First-principles data

According to RPBE, beta-USi2(10-11) in P6/mmm, no. 191 has a RPBE-calculated hydrogen adsorption energy ΔE_H* of -0.01 eV.

According to r2SCAN with spin-orbit coupling, zincblende Ge0.5Si0.5 in F-43m, no. 216 has a spin-orbit split-off energy ΔSO (r2SCAN) of 0.176 eV, a VB-edge spin splitting Δv from r2SCAN of 0.000 meV, a r2SCAN spin splitting at the conduction band minimum of 0.000 meV and a valley splitting at the valence band maximum (r2SCAN) of 0.000 meV.

According to DFT-HSE06, Co17Ge7O32 in P-43m has a ρ_calc of 5.84 g/cm³.

According to DFT-r2SCAN, scheelite-type ZrGeO4(001) (remark: on (001), with the saddle 0.62 eV below the gas) has an Ea(H2O(g) dissociative adsorption, this run's XC functional) of 0.00 eV.

According to DFT-r2SCAN, Ti2W in C2/m, no. 12 has a modulus of rigidity of 50 GPa and an elastic modulus of 136 GPa.

At the r2SCAN+rVV10 level, NaYS4 in P4/nbm, no. 125 shows an E_f of -1.41 eV/atom.

According to DFT-r2SCAN, RhNb8Mo3O32(001) in P1, no. 1 has a surface formation energy of 0.79 J m⁻².

At the BEEF-vdW, on RPBE's structures level, the (111) surface of FeAl3 in P42/mnm shows an adsorption energy ΔE_O calculated with the BEEF-vdW functional of -2.05 eV, an adsorption energy ΔE_N calculated with the BEEF-vdW functional of -1.18 eV and an E_ads(N) − E_ads(O) (BEEF-vdW) of 0.87 eV.

According to r2SCAN+rVV10, Hg2Nb2O7 in Fd-3m has a cell volume per atom of 13.0 Å^3/atom.

According to HSEsol, Sr3Ga2As4 in C2/c, no. 15 has a cell volume per atom of 26.3 Å^3/atom.

According to r2SCAN+rVV10, β-BiF3 has a bulk modulus of 101 GPa.

According to DFT-r2SCAN, GaAsO4 in I-4, no. 82 (ISPIN = 1) has a calculated E_gap of 4.44 eV.

At the DFT-HSE06 level, Ba2Ag2HfSe5 in C2/m shows an E_f of -1.43 eV/atom.

According to DFT-r2SCAN, TlPrS2 in R-3m, no. 166 has a lowest energy change on exchanging the positions of two dissimilar atoms of 1.78 eV.

At the DFT-r2SCAN level, In2S3 in I41/amd shows a m*_DOS,e of 0.19 m_e, a density of states effective mass of holes mdh of 4.70 m_e, a minimum energy separation to the next conduction band for states near the CBM of 0.47 eV, a lightest principal electron mass of 0.19 m_e, a maximum directional electron effective mass of 0.22 m_e and a magnitude of the exchange splitting of the conduction band edge of 0.00 eV.

According to DFT-r2SCAN, TiGeO4 in Cmmm, no. 65 has a ρ_calc of 5.15 g/cm³, an energy relative to competing phases of 14 meV atom⁻¹ and a cohesive energy (E_coh) of 5.85 eV/atom.

According to DFT-r2SCAN, Pd6CuGa2(001) in P42/mnm, no. 136 has a work function φ of 4.78 eV.

At the DFT-PBEsol level, LaRu3B2 in P6/mmm, no. 191 shows a cell volume per atom of 13.3 Å^3/atom. Measurements on LaRu3B2 (P6/mmm) find a volume of 13.63 Å³/atom (diffraction).

At the r2SCAN+rVV10 level, Ti2CN in R-3m, no. 166 shows a bulk modulus of 285 GPa.

At the r2SCANh level, In26CN27 in F-43m shows a calculated E_gap of 0.00 eV.

At the r2SCAN+rVV10 level, inverse perovskite Ba3PbO(210) in Pm-3m, no. 221 shows a work function φ of 2.44 eV.

At the r2SCAN+rVV10 level, Ba3Co(CN)3 in P63/m, no. 176 shows a ρ_calc of 4.50 g/cm³, an energy relative to competing phases of -124 meV atom⁻¹ and a cohesive energy (E_coh) of 5.68 eV/atom.

According to r2SCAN+rVV10, Ti4GeN3(10-10) in P63/mmc, no. 194 has a work function φ of 3.19 eV.

According to DFT-HSE06, Sn(PO4)F in Pnma, no. 62 has a calculated E_gap of 4.96 eV.

According to DFT-r2SCAN, La4WSi5O18 in P1, no. 1 has a ρ_calc of 4.58 g/cm³, an energy relative to competing phases of 127 meV atom⁻¹ and a cohesive energy (E_coh) of 6.67 eV/atom.

According to DFT-HSE06, Y5Ru2O12 in C2/m, no. 12 has a calculated E_gap of 2.25 eV.

At the G0W0@r2SCAN (with r2SCAN's spin-orbit coupling added) level, MgBe2Te3 in Cc shows a minimum vertical band gap from one-shot GW with spin-orbit coupling of 3.66 eV and a calculated Eg,dir − Eg (G0W0+SOC) of 0.56 eV.

According to DFT-r2SCAN, Ag2W2O7 in P-1, no. 2 has a calculated direct band gap of 1.88 eV and a calculated band gap with SOC of 1.78 eV.

According to r2SCAN+rVV10, HfTc2Sb(331) in Fm-3m, no. 225 has a surface formation energy of 2.48 J m⁻².

At the DFT-r2SCAN level, Mo7Cr(02-21) in R-3m, no. 166 shows a work function φ of 3.91 eV.

According to DFT-r2SCAN, copper in an interstitial position in wurtzite-derived BeSiN2 has a Δμ_tot of the cell upon incorporation of a single Cu atom of 1 μB.

According to r2SCAN+rVV10, ordered BiTe0.5S2.5(010) in Cmcm, no. 63 (remark: perhaps lowered by a distortion) has a surface formation energy of 0.19 J m⁻².